Calculated properties

Task: estimate the WC result for substitutional Al on the Si site (site 1 of 2) in hR6-CaSi₂ (1 in 16) (remark: doubtful: it includes the strain energy of another functional's geometry).
Answer: substitution energy 0.40 eV

Q: What does HSE06 give for a neutral Ge vacancy (site 2 of 2) in GeSi₂N₄ [Pm, No. 6] (28-atom cell)?
A: The calculated largest energy gap near the Fermi level is 2.897 eV, the calculated electronic gap between occupied and empty levels is 0.043 eV, the net magnetic moment of the simulation cell (spin only) is 4 μ_B and the max. atomic spin moment m_s is 0.799 μ_B.

Q: What does r2SCAN give for Sn2CSi [P-4m2]?
A: The DOS within ~0.4 eV of E_F is 0.091 states/eV per atom.

Q: What does LDA give for TiSi2-type TiGe₂?
A: The cell parameter a is 4.949 Å, the lattice parameter b is 8.452 Å and the unit cell dimension c is 8.651 Å.
In the lab, it shows a = 8.618, b = 5.037, c = 8.796 Å (powder XRD, on the paper's own axes).

Q: What does PBE+D3(BJ) give for a neutral Bi vacancy (site 3 of 8) in Bi₄Se₃Te₃ [Pm, No. 6] (40-atom cell)?
A: The calculated largest energy gap near the Fermi level is 0.230 eV and the calculated electronic gap between occupied and empty levels is 0.000 eV.

Task: estimate the PET-OMat-S (machine-learned potential) result for the (110) surface of NaC [I41/acd] (7.2 Å film).
Answer: surface formation energy 0.44 J/m^2

Q: What does r2SCAN give for Zn₂SO (110) [P4/mmm, No. 123] (9.5 Å film)?
A: The electron affinity (EA) is 4.55 eV.

Task: estimate the PBE+D3(BJ) result for InGaSe2 [R3m] (under +2% of biaxial strain in the (0001) plane (on the ordered crystal's own axes)).
Answer: calculated electronic gap between occupied and empty levels 0.091 eV

Task: estimate the BLYP result for SnGeSi₂O₈ [P1, No. 1] (remark: doubtful).
Answer: hole effective mass m_h* harmonically averaged over directions 3.457 m₀

Task: estimate the PBE result for TiAu₂ (001) [I4/mmm, No. 139] (4.2 Å film) (remark: doubtful).
Answer: surface formation energy 1.48 J/m^2

Q: What does PET-OMAD-S (machine-learned potential) give for CuZnAl₄ (100) [I422, No. 97] (12.2 Å film)?
A: The surface formation energy is 1.15 J/m^2.

Task: estimate the r2SCAN result for Fe substituting for Cu (site 1 of 5) in Cu7Zn [P2/m] (1 in 28).
Answer: DOS within ~0.4 eV of E_F 0.326 states/eV per atom, spin polarisation in the vicinity of the Fermi level -9.91 %, net magnetic moment of the simulation cell (spin only) 2.734 μ_B and max. atomic spin moment m_s 2.782 μ_B